DFT results

intermetallic La2Cu4Zn3Al (P-4m2) by r2SCAN => volume 18.2 Å³/atom
intermetallic Ta3Ir5 (Cmmm) by r2SCAN => volume 15.4 Å³/atom
KTi2SbO6 (C2/c) by r2SCAN => volume 16.4 Å³/atom
ErCu(TeO3)2Cl (P21/c) by r2SCAN+U => volume 16.3 Å³/atom [observed: volume 16.42 Å³/atom (293 K, diffraction)]
intermetallic MnRuRh6 (P4/mmm) by r2SCAN => volume 13.7 Å³/atom
cesium rubidium iridium oxide (Cs2RbIrO6) (Fm-3m) by r2SCAN => volume 19.3 Å³/atom
lithium promethium samarium telluride (Li3PmSm2Te6) (C2/m) by r2SCAN+rVV10 => volume 29.5 Å³/atom
lead gold chloride (PbAuCl3) (P21/c) by r2SCAN+rVV10 => volume 25.4 Å³/atom
intermetallic Sc2PdPt2Zn (Ibam) by r2SCAN => volume 17.4 Å³/atom
intermetallic WRh3Al2 (P4/mmm) by r2SCAN => volume 13.6 Å³/atom
intermetallic In4Bi (Cmce) by r2SCAN+rVV10 => volume 28.9 Å³/atom
magnesium platinum arsenide (Mg2Pt8As) (P4/mmm) by r2SCAN => volume 15.6 Å³/atom